Benchmark for monoclinic TaTe2 (C2/m)

Band gap. Calculations give 0.00 eV with PBE+D3(BJ), 0.00 eV with optB88-vdW, 0.00 eV with PBEsol, 0.00 eV with LDA, 0.00 eV with r2SCAN, 0.00 eV with r²SCAN+rVV10, 0.00 eV with HSE12, 0.00 eV with vdW-DF-cx, 0.00 eV with LDA+SOC, 0.00 eV with rev-vdW-DF2, 0.00 eV with rVV10, 0.00 eV with PBE, 0.00 eV with r²SCAN+D4 and 0.00 eV with optB86b-vdW. Measurements give 0 eV (metallic, no gap).

Volume. Calculations give 25.22 Å³/atom with PBE+D3(BJ), 27.99 Å³/atom with PBE, 26.7 Å³/atom with r²SCAN+rVV10, 27.99 Å³/atom with BEEF-vdW, 26.32 Å³/atom with optB86b-vdW, 28.15 Å³/atom with PET-OMat-S (machine-learned potential), 26.52 Å³/atom with r²SCAN+D3(BJ), 25.05 Å³/atom with LDA, 25.67 Å³/atom with vdW-DF-cx, 27.22 Å³/atom with optB88-vdW, 25.32 Å³/atom with PBEsol, 27.81 Å³/atom with r2SCAN, 26.37 Å³/atom with rev-vdW-DF2 and 27.06 Å³/atom with r²SCAN+D4. In the lab it is 26.32 Å³/atom (diffraction).

Density. Calculations give 9.17 g/cm³ with optB86b-vdW, 9.22 g/cm³ with vdW-DF3-opt2, 9.41 g/cm³ with vdW-DF-cx, 9.15 g/cm³ with rev-vdW-DF2, 8.92 g/cm³ with r²SCAN+D4, 9.103 g/cm³ with r²SCAN+D3(BJ), 8.87 g/cm³ with optB88-vdW, 9.572 g/cm³ with PBE+D3(BJ), 9.533 g/cm³ with PBEsol, 8.63 g/cm³ with PBE, 9.04 g/cm³ with r²SCAN+rVV10 and 8.47 g/cm³ with r2SCAN. Measurements give 9.4 g/cm³ and 9.16 g/cm³ (monoclinic).

Plasma energy. Calculations give 2.29 eV with r²SCAN+rVV10, 2.37 eV with r²SCAN, from the optical spectrum, 2.29 eV with r²SCAN+rVV10, from the Fermi surface, 2.35 eV with r²SCAN, from the Fermi surface, 2.3 eV with r²SCAN+rVV10, from the optical spectrum and 2.28 eV with r²SCAN+D4, from the optical spectrum. In the lab it is 2.83 eV (in the basal plane, 300 K, ab-plane reflectance).